| Crystal | Symmetry | Case | Theory | Remark | Result | measured |
|---|---|---|---|---|---|---|
| Ge7C | P3m1 | +3% [0001]/[1-100] shear strain | DFT-PBEsol | - | strain energy per atom 2.467 meV per atom; shear stress σs 1.300 GPa | - |
| In4GaBi5 | R3m | (0001)-plane biaxial strain: +2.25% | DFT-PBE | doubtful | density of states N(E) averaged over approximately EF ± 0.2 eV 0.145 states/eV per atom | - |
| Ba2PbOsO6 | Fm-3m | at a pressure of 3 GPa | DFT-PBEsol | - | calculated band gap 0.0 eV | - |
| cattierite (cobalt disulfide) | - | at a pressure of 4.5 GPa | DFT-PBE | - | calculated band gap 0.0 eV | CoS2 (Pa-3) at ambient pressure: band gap = 0 eV (a metal, no gap) |
| SnSi4C5 | P3m1 | -1.2% biaxial strain in the (0001) plane | PET-OMat-S (machine-learned potential) | without LO-TO splitting | highest Γ-point phonon frequency 911 cm⁻¹ | - |
| CaZrC4 | P-1 | (001)-plane biaxial strain: +1.2% | DFT (LDA) | - | electronic DOS g(EF) 0.255 states/eV per atom | - |
| KLaTi2O6 | P4/mmm | - | SevenNet-0 (machine-learned potential) | - | cell volume per atom 12 Å^3/atom | - |
| Pt2In3Ga | P-4m2 | - | revPBE | - | density of states N(E) averaged over approximately EF ± 0.2 eV 0.427 states/eV per atom | - |
| NaCl-type strontium selenide | - | -1.2% [001] uniaxial strain | PBE0 | - | calculated lowest direct bandgap 4.623 eV | unstrained SrSe (NaCl type, Fm-3m): smallest direct gap = 4.47 eV (single crystal, 2 K, direct gap at X point) |
| Al3GaN4 | Pm-3m | at 6 GPa | HSE06@PBE | - | calculated lowest direct bandgap 3.458 eV | Al3GaN4 (alloy, P63mc): band gap = 5.2 eV (film, doped, 295 K, photoluminescence) |
| rutile tin dioxide | - | - | DFT-r2SCAN | - | calculated band gap 1.7 eV | band gap = 3.6 eV (bulk) |
| Ag3CuIn8 | C222 | -1.5% biaxial strain in the (001) plane | DFT-PBE | - | cell volume per atom 22 Å^3/atom | - |
| Nb6AsP5 | C2 | - | DFT-PBE | - | cell volume per atom 16 Å^3/atom | - |
| GaAlP2 | Pmn21 | - | MACE-MPA-0+D3(BJ) (machine-learned potential) | - | Debye temperature from elastic wave velocities 437.3 K | - |
| HfSn3O8 | C2/m | (001)-plane biaxial strain: +1.6% | DFT-PBEsol | - | orientationally averaged effective hole mass (harmonic average) 1.601 m0; strain energy per atom 4.877 meV per atom; mean in-plane stress (negative in compression) 4.078 GPa | - |
| HfTiNb2Si4 | Pm | (100)-plane biaxial strain: -0.75% | PET-OMAD-S (machine-learned potential) | - | cell volume per atom 15 Å^3/atom | - |